Calculated properties

formula, space group, system, experiment, method, result
Mg1 Pd6 Ta1, P4/mmm, -, -, WC, DOS near E_F (about ±0.4 eV) 0.548 states/eV per atom
Ga1 Ni1 Sn1, F-43m, "neutral interstitial Sn, 24-atom supercell", -, DFT-PBEsol, DOS near E_F (about ±0.4 eV) 0.356 states/eV per atom
Al5 Ba3 Sn1 Sr2, P-6m2, "Hg-for-Al substitution (4-fold site), 1 in every 20 substituted", -, HSE03, DOS near E_F (about ±0.4 eV) 0.368 states/eV per atom
Mo15 Nb1, Pm-3m, "neutral Nb on the Mo site (site 2 of 4), 32-atom supercell", -, DFT-r2SCAN, DOS near E_F (about ±0.4 eV) 0.528 states/eV per atom
C7 Hf5 Ta2, C2/m, "neutral C vacancy (site 4 of 4), 42-atom supercell", -, DFT-PBEsol, DOS near E_F (about ±0.4 eV) 0.231 states/eV per atom
Cr1 Nb3, Fm-3m, -, -, DFT-PBEsol, DOS near E_F (about ±0.4 eV) 1.199 states/eV per atom
Au1 Cu2, P6_3/mmc, -, -, DFT-HSE06, DOS near E_F (about ±0.4 eV) 0.224 states/eV per atom
Al6 Co1 Cu3, P3m1, "Zn-for-Al substitution (site 6 of 6), 1 in every 18 substituted", -, TM, DOS near E_F (about ±0.4 eV) 0.217 states/eV per atom
Ca2SnSb2, C2/m, -, -, DFT (LDA), DOS near E_F (about ±0.4 eV) 0.392 states/eV per atom
Al3 As1 N2, P3m1, "neutral N vacancy (site 1 of 4), 48-atom supercell", -, MS-B86bl, DOS near E_F (about ±0.4 eV) 0.137 states/eV per atom
C1 N1 Nb1 Ti1, C2/m, "Mn-for-Ti substitution (next to 5 C and 1 N), 1 in every 12 substituted", -, DFT-r2SCAN, DOS near E_F (about ±0.4 eV) 0.369 states/eV per atom; near-E_F spin polarization 4.04 %; total spin magnetic moment of the cell 3.879 μB; maximum local spin moment 3.366 μB
As4 La5 Sb1, Immm, "Te-for-As substitution (site 1 of 2), 1 in every 12 substituted", -, DFT-HSE06, DOS near E_F (about ±0.4 eV) 0.120 states/eV per atom
Co3Sn2S2, R-3m, -, "ordered moment = 0.3 μB (rhombohedral shandite, for Co, earlier transport measurements as cited)", WC, DOS near E_F (about ±0.4 eV) 0.556 states/eV per atom; near-E_F spin polarization 17.04 %; maximum local spin moment 0.344 μB
CrNiGe, Cmcm, "neutral Ge-on-Cr antisite, 24-atom cell", -, DFT (LDA), DOS near E_F (about ±0.4 eV) 0.618 states/eV per atom; near-E_F spin polarization -4.58 %; total spin magnetic moment of the cell 1.824 μB; maximum local spin moment 2.554 μB
C4 Hf2 Nb1 Ti1, R3m, -, -, DFT-PBEsol, DOS near E_F (about ±0.4 eV) 0.233 states/eV per atom
In1 O1 Sc3, R-3m, -, -, DFT-PBEsol, DOS near E_F (about ±0.4 eV) 0.678 states/eV per atom
MgSnIn4Se8, R3m, "neutral Mg-on-In antisite (4-fold site), 28-atom cell", -, r²SCAN+SOC, DOS near E_F (about ±0.4 eV) 0.177 states/eV per atom
Ca2 Nb3 O8, C2/m, "neutral O vacancy (next to 2 Nb), 26-atom supercell", -, DFT-PBEsol, DOS near E_F (about ±0.4 eV) 0.306 states/eV per atom
C8 Hf1 Ta7, P2/m, "neutral Hf on the Ta site (site 2 of 5), 32-atom supercell", -, DFT-PBEsol, DOS near E_F (about ±0.4 eV) 0.293 states/eV per atom
Mo1 Ni2 Ti3, P4/mmm, "neutral Ti vacancy (next to 4 Mo, 4 Ni and 6 Ti), 24-atom supercell", -, MS0, DOS near E_F (about ±0.4 eV) 0.971 states/eV per atom
Cu4 Ni2 Sb1 Sn7, Pm, -, -, DFT-r2SCAN, DOS near E_F (about ±0.4 eV) 0.378 states/eV per atom
Co5 Fe11, P4/mmm, "neutral Fe vacancy (site 3 of 4), 32-atom supercell", -, DFT-PBEsol, DOS near E_F (about ±0.4 eV) 0.693 states/eV per atom; near-E_F spin polarization -13.93 %; total spin magnetic moment of the cell 70.81 μB; maximum local spin moment 2.747 μB
Sc2 Y1 Zn1, P4/mmm, -, -, DFT (LDA), DOS near E_F (about ±0.4 eV) 1.331 states/eV per atom
Co1 La6 Te2, P31m, -, -, vdW-DF3-opt2, DOS near E_F (about ±0.4 eV) 0.984 states/eV per atom